According to r2SCAN, BiSnNi2 [P-3m1] (2 + 2 superlattice) has a volume of 18.0 Å3/atom. According to PBEsol, Re3Mo [P-6m2] has a volume of 14.8 Å3/atom. At the PET-OMAD-S (machine-learned potential) level, MoTiSiGe [P3m1] (3 + 3 superlattice) shows a volume of 15.2 Å3/atom. At the MACE-MPA-0 (machine-learned potential) level, Ca4AsPO [I4mm] (1 + 1 superlattice) shows a volume of 22.8 Å3/atom. According to PBEsol, B4AsPSb2 [R3m] (1 + 1 superlattice) has a volume of 15.2 Å3/atom. At the SevenNet-l3i5 (machine-learned potential) level, HCdOCl [P63mc] shows a volume of 16.0 Å3/atom. In experiments on it, the volume is 14.87 Å³/atom (diffraction). According to PBEsol, Ga2InScO6 [R3] (2 + 2 superlattice) has a volume of 10.8 Å3/atom. According to MACE-MPA-0+D3(BJ) (machine-learned potential), wurtzite aluminium arsenide [P63mc] has a volume of 22.9 Å3/atom. As measured, AlAs (F-43m) has a volume of 22.67 Å³/atom (diffraction). According to MACE-MPA-0 (machine-learned potential), PdPtSi2 [Pmc21] has a volume of 15.0 Å3/atom. According to rev-vdW-DF2, PdBrCl [P3m1] (3 + 3 superlattice) has a volume of 22.5 Å3/atom. According to PET-OMat-S (machine-learned potential), Nb2W4IrPt [Pm] has a volume of 16.4 Å3/atom. At the PBEsol level, Sn4TeSSe2 [P4/mmm] (1 + 1 superlattice) (remark: doubtful: differences from other cells or methods may come from unequal k-meshes, smearings or other settings) shows a volume of 28.1 Å3/atom. At the CHGNet 0.3.0 (machine-learned potential) level, ZnMgO2 [P3m1] (4 + 4 superlattice) shows a volume of 12.4 Å3/atom. According to PBE, TaNbC [P3m1] has a volume of 14.1 Å3/atom. At the PBE level, Zn2Mg2SSe2Te [P-421m] (2 + 2 superlattice) shows a volume of 25.7 Å3/atom. According to PBE, vacancy-ordered double perovskite cesium hexachlorotungstate(IV) has a volume of 32.6 Å3/atom. Experimentally, it has a volume of 29.87 Å³/atom (293 K, diffraction).